First-principles data

Compound  Space group  Case  expt.  Theory  Remark  Result
HfZrCN  P-6m2, hexagonal  (0001) in-plane biaxial strain of -2%  -  AM05  -  volume 11.7 Å^3/atom
BiOBr  Pnma, orthorhombic  -  BiOBr (matlockite (PbFCl type), P4/nmm): band gap = 2.8 eV (approximate)  r2SCAN  -  computed energy gap 3.13 eV
ordered W0.5Mo0.5Te2  -  two-dimensional crystal, -1% in-plane biaxial strain  -  Stillinger-Weber (force field)  without LO-TO splitting  highest phonon wavenumber at q = 0 (without LO–TO splitting) 315 cm^-1
In3P2As  I-4m2, tetragonal  -  -  PBEsol  -  G_VRH 30.35 GPa; VRH-averaged elastic modulus E 78.40 GPa; C11 110.1 GPa; C12 28.69 GPa; C13 49.59 GPa
YSc4AlN6  P4mm, tetragonal  (001) in-plane biaxial strain of +2%  -  PBEsol  -  a 3.253 Å; unit cell dimension c 13.27 Å; mass per unit volume 4.492 g/cm³; nearest-neighbor distance averaged over all atoms 2.133 Å; shortest bond length from Sc to its first coordination sphere 2.046 Å; longest Sc–neighbour distance in the first coordination sphere 2.300 Å
CdZnS2  P-4m2  -  -  PBE+D3  -  hole eff. mass (directional harmonic avg.) 0.320 m0
Cu6InAuS4  R-3, rhombohedral  biaxially strained by -1.5% in the (10-10) plane, cell otherwise fixed  -  PBEsol  doubtful  DOS within ~0.4 eV of E_F 0.233 states/eV per atom
α-cristobalite SiO2  -  +1.2% [100] uniaxial strain  SiO2 (amorphous): electron mass = 0.5 m_e (film, tunnelling effective mass, thermally grown thin oxide, Fowler-Nordheim tunnelling)  PBE  -  average electron effective mass 0.78 m0
MgLa2O4  I4/mmm  +1.6% biaxial strain in the (001) plane, other dimensions held  -  PBE  -  computed energy gap 2.62 eV
Na6AsPO8  P23, cubic  -  -  PBEsol  -  volume 13.5 Å^3/atom
RuCo2NiSi8  Cmmm, orthorhombic  pressure: 10 GPa  -  CHGNet 0.3.0 (machine-learned potential)  doubtful: it relaxed to a cell whose proportions differ from the given one's by over 8%  volume 12.8 Å^3/atom
SnSSe  C2/m, monoclinic  -1% [010] uniaxial strain  -  LDA  -  volume 23.3 Å^3/atom
SrCaPt6O8  Pm-3  -  -  PBEsol  -  volume 12.2 Å^3/atom
CaSi2  Fm-3m, cubic  -  CaSi2 (3-layer polytype, R-3m): band gap = 0 eV (metallic, no gap)  PBEsol  -  computed energy gap 0.00 eV
ordered Sn0.5Ge0.25Si0.25  R3m, rhombohedral  (0001) in-plane biaxial strain of +2.4%  -  PBEsol  -  E(ε) − E(0) 12.14 meV per atom; ⟨σ_∥⟩ (tension positive) 2.726 GPa
SnSi2  Cm  -  -  HSEsol  -  computed lowest direct bandgap 0.497 eV
WV3P4  P-3m1, trigonal  -  -  PBEsol  -  mass per unit volume 7.213 g/cm³; nearest-neighbor distance averaged over all atoms 2.376 Å; a 3.117 Å; unit cell dimension c 12.60 Å; average distance from the P site to its 6 nearest neighbors 2.392 Å
ZnGeAl  P4mm, tetragonal  -  -  r2SCAN  -  DOS within ~0.2 eV of E_F 0.373 states/eV per atom; average band velocity magnitude at E_F 11.29 10⁵ m/s
NiWO4  P2/c  +1.5% uniaxial strain along [001]  -  r2SCAN  doubtful  hole eff. mass (directional harmonic avg.) 1.571 m0
ordered W0.5Mo0.5O3  Imma, orthorhombic  -  -  PBEsol  -  volume 13.9 Å^3/atom
Al3Ga5O12  P1  -  -  PBE  -  heat of formation -2.19 eV per atom
Sr2MnFeO6  P4/mmm, tetragonal  (100) in-plane biaxial strain of +1.6%  -  PBEsol  doubtful  spin polarisation near the Fermi level 31.47 %
ordered Sn0.1Si0.9  Imm2, orthorhombic  -  -  PBE  doubtful: it includes the strain energy of another functional's geometry  heat of formation 0.06 eV per atom
ordered ReTe1.5S0.5  -  two-dimensional crystal  -  PBEsol  doubtful  electron work function 4.27 eV
NiPt  P2, monoclinic  +1.6% axial strain along [001] at fixed cross-section  -  PBE  -  nearest-neighbor distance averaged over all atoms 2.627 Å; shortest bond length from Ni to its first coordination sphere 2.609 Å; longest Ni–neighbour distance in the first coordination sphere 2.766 Å
CdAuAlO4  R3m, rhombohedral  -  -  SevenNet-l3i5 (machine-learned potential)  -  heat of formation -1.19 eV per atom
Mg2Fe21Ge6  Fm-3m, cubic  -  -  PBE  -  a 11.66 Å
Au2CuSn3  C2/m, monoclinic  (100) in-plane biaxial strain of -3.6%  -  r2SCAN  -  longest Au–neighbour distance in the first coordination sphere 2.896 Å; lattice strain perpendicular to the (100) planes 4.042 %
Fe3NiO4  Pmmm, orthorhombic  biaxially strained by +2% in the (001) plane, cell otherwise fixed  -  PBEsol  -  highest spin magnetic moment among all atomic sites 3.668 μB; ⟨σ_∥⟩ (tension positive) 10.35 GPa
K4Cd2CS2  P4/mmm  -  -  r2SCAN  -  DOS within ~0.2 eV of E_F 0.493 states/eV per atom
TaCo3  R-3m, rhombohedral  +1.5% [0001] uniaxial strain  -  PBEsol  -  DOS within ~0.4 eV of E_F 1.153 states/eV per atom; E(ε) − E(0) 3.559 meV per atom; uniaxial stress (+ tensile, − compressive) 6.713 GPa
SrNiOS  Pmmm, orthorhombic  -  -  PBE  doubtful  net spin moment 0.15 μ_B/atom